r2SCAN+U predicts that TmCu4Al7O16 (space group P2/m) has a mean atomic volume of 9.8 Å³/atom. DFT (r2SCAN) gives Fe7Ti3O15 (space group R-3) a mean atomic volume of 10.2 Å³/atom. DFT (PBEsol) predicts that La11Au12GaBi16 (space group P-4) has a mean atomic volume of 26.8 Å³/atom. r2SCAN+rVV10 predicts that K3SbSe3 (space group P213) has a mean atomic volume of 32.7 Å³/atom. Experiment gives K3SbSe3 (P213) a volume of 33.51 Å³/atom (diffraction). DFT (r2SCAN) predicts that Fe2MoAl (space group Fm-3m) has a mean atomic volume of 13.0 Å³/atom. optB86b-vdW gives GaAl16As15S48 (space group Cm) a mean atomic volume of 21.7 Å³/atom. DFT (r2SCAN) gives Li2(BF4)F (space group C2/c) a mean atomic volume of 13.0 Å³/atom. DFT (r2SCAN) predicts that Ni2MnTe3 (space group P63/mmc) has a mean atomic volume of 20.7 Å³/atom. r2SCAN+rVV10 predicts that Ca2HgZn2Se5 (space group I-4m2) has a mean atomic volume of 28.2 Å³/atom. hybrid DFT (HSE06) predicts that HgP2 (space group P43212) has a mean atomic volume of 23.0 Å³/atom. DFT (r2SCAN) predicts that Zr5AgSb3 (space group P63/mcm) has a mean atomic volume of 21.4 Å³/atom. DFT (r2SCAN) gives rock-salt YSb (space group Fm-3m) a mean atomic volume of 29.9 Å³/atom. Measurements on YSb (Fm-3m) find a volume of 29.28 Å³/atom (diffraction). DFT (r2SCAN) gives LaMg6Sn2 (space group P4/mmm) a mean atomic volume of 24.9 Å³/atom. DFT (r2SCAN) gives Zr4C3Bi (space group P63/mmc) a mean atomic volume of 15.8 Å³/atom. DFT (r2SCAN) predicts that Pb3HgNb2O9 (space group Cm) has a mean atomic volume of 14.9 Å³/atom. r2SCAN+rVV10 predicts that CaCuP (space group P63/mmc) has a mean atomic volume of 18.1 Å³/atom. DFT (r2SCAN) gives ScInN2 (space group Pna21) a mean atomic volume of 14.9 Å³/atom. r2SCAN+rVV10 gives Sm2As4O9 (space group P-1) a mean atomic volume of 14.9 Å³/atom. B3LYP predicts that Ca7PbZn24O32 (space group P1) (no spin) has a mean atomic volume of 13.6 Å³/atom. hybrid DFT (HSE06) predicts that Sm2MnRhO6 (space group P21/c) has a mean atomic volume of 11.6 Å³/atom. DFT (r2SCAN) predicts that YNiO3 (space group Pnma) has a mean atomic volume of 10.5 Å³/atom. r2SCAN+rVV10 predicts that olivine-type Ca2SiSe4 has a mean atomic volume of 27.9 Å³/atom. r2SCAN+U predicts that TlCrO3 (space group Pnma) has a mean atomic volume of 11.1 Å³/atom. DFT (r2SCAN) predicts that Er5GeS4 (space group I4/m) has a mean atomic volume of 21.1 Å³/atom. DFT (r2SCAN) predicts that BaPt(AsO4)2 (space group C2/m) has a mean atomic volume of 14.5 Å³/atom. DFT (r2SCAN) gives Pb4ZnTiNb2O12 (space group Pm) a mean atomic volume of 13.6 Å³/atom. DFT (r2SCAN) gives Mg2Fe2Ge2N (space group C2/m) (no spin) a mean atomic volume of 14.2 Å³/atom. DFT (r2SCAN) gives TmPt3Si2 (space group C2/m) a mean atomic volume of 16.5 Å³/atom. r2SCAN+U+rVV10 predicts that VOBr (space group Pmmn) has a mean atomic volume of 18.0 Å³/atom. In experiments on it, the volume is 17.92 Å³/atom (diffraction). r2SCAN+rVV10 gives BS2 (space group P21/c) a mean atomic volume of 20.3 Å³/atom. DFT (r2SCAN) gives Ge2Te3 (space group P-1) a mean atomic volume of 37.3 Å³/atom. DFT (r2SCAN) predicts that Bi2Ta6O19 (space group P63/mcm) has a mean atomic volume of 12.8 Å³/atom.